DFT results

HSE03 predicts that yttrium orthoaluminate (YAlO₃) in R3̄c (started as R3c) has a computed minimum direct energy gap of 6.621 eV and a ΔE (vs. R3̄c phase) of 0.00 meV per atom.
HSE06@PBE predicts that Ag₂PbAsI in P3m1 has a computed energy band gap of 0.97 eV.
PET-OMAD-S+D3(BJ) (machine-learned potential) predicts that HgGa2S4 in P-42m has a volume per atom of 21.3 Å^3/atom. Experiment gives HgGa2S4 (I-4) a volume of 22.21 Å³/atom (diffraction).
MACE-MPA-0 (machine-learned potential) predicts that magnesium metastannate (MgSnO₃) in R3m has a formation energy of -1.82 eV atom⁻¹.
r²SCAN gives ThAu in Cmcm a density of 13.67 g/cm3, a mean nearest-neighbour distance of 3.015 Å, a length of lattice vector a of 3.846 Å, a lattice constant b of 11.84 Å, a lattice parameter c of 4.580 Å and an avg. NN distance at the Au site (9 neighbors) of 3.123 Å.
PBEsol predicts that ScIn2GaN4 in Cm has a volume per atom of 14.1 Å^3/atom.
WC predicts that TaNbP₂ in P3m1 (remark: doubtful) has an electronic DOS in a window of about ±0.2 eV centered on the Fermi energy of 0.410 states/eV per atom.
rev-vdW-DF2 gives boron nitride (BN) in P6̄m2 (+2% biaxial strain in the (0001) plane) a computed energy band gap of 4.18 eV. Measurements on unstrained BN (P-6m2) find an optical gap of 6.04 eV (deep-UV cryogenic micro-photoluminescence of the exciton).
EAM (force field) gives Fe2PtCo in I4/mmm a C44 of 86.24 GPa, a Poisson's ratio νH in the Hill approximation of 0.387, an aggregate compressional wave velocity VP of 4.274 km/s, a polycrystalline shear wave velocity of 1.835 km/s and a Debye temperature ΘD from the average sound velocity of 270.4 K.
HSE06 predicts that W₃MoSe₄Te₃S in Pm (+3.38% shear strain between [100] and [010]) has a computed energy band gap of 1.12 eV.
rigid-ion Morse (force field) gives Cu2O in Pn-3m (+3% shear strain between [001] and [110]) (remark: without LO-TO splitting) a highest Γ-point phonon frequency of 708 1/cm. As measured, unstrained Cu2O (Pn-3m) has a highest zone-centre phonon of 79 meV (Γ4- (Γ15-) mode).
SevenNet-l3i5 (machine-learned potential) gives GaAl₂BN₄ in Cm a frequency of the lowest Γ-point optical mode (negative values denote imaginary frequencies) of -300.1 1/cm.
PBE+D3 predicts that A7 antimony (+2% biaxial strain in the (0001) plane) has a computed energy band gap of 0.00 eV. Experimentally, unstrained Sb (amorphous) has a band gap of 0.1 eV.
PBE predicts that VFeNiSi in I-4m2 has a magnetic moment per atom of 0.00 μB/atom.
WC predicts that a nanosheet of HfSnS₄ has an ionization potential of 6.60 eV.
MS2 gives cubic calcium fluoride a volume per atom of 13.6 Å^3/atom. When CaF2 (Fm-3m) is measured, the volume is 13.59 Å³/atom (298 K, diffraction).
PET-OMat-S (machine-learned potential) predicts that Hg₃BN₃ in P4/mmm has a formation energy of 0.72 eV atom⁻¹.
r2SCAN+D3(BJ) gives Mo₄SSeTe₆ in Pm a conduction-band effective mass of 0.81 m₀.
PBEsol predicts that Ga₃AlAs₄ in Pmm2 (+3% uniaxial strain along [100]) has a strain energy of 6.572 meV per atom and an applied uniaxial stress (σ > 0 for tension) of 3.093 GPa.
PBEsol gives L11 NiCu (remark: doubtful) an electronic DOS in a window of about ±0.2 eV centered on the Fermi energy of 0.842 states/eV per atom and a spin polarization ratio near the Fermi energy of -13.89 %.
PBEsol gives Ce₂NbVO₈ in I4̄ a magnetic moment per atom of 0.17 μB/atom.
SevenNet-l3i5 (machine-learned potential) gives CoAg in P3m1 (-1.5% biaxial strain in the (0001) plane) a volume per atom of 14.1 Å^3/atom.
PBE gives Tl3AsSe2S in Cm a length of lattice vector a of 7.865 Å, a lattice constant b of 10.08 Å, a lattice parameter c of 6.372 Å, a density of 6.695 g/cm3, a mean nearest-neighbour distance of 2.640 Å and a β (conventional cell) of 120.4 degrees.
PBE gives Sr2PbSnO6 in I4/m a frequency of the lowest Γ-point optical mode (negative values denote imaginary frequencies) of -111.2 1/cm.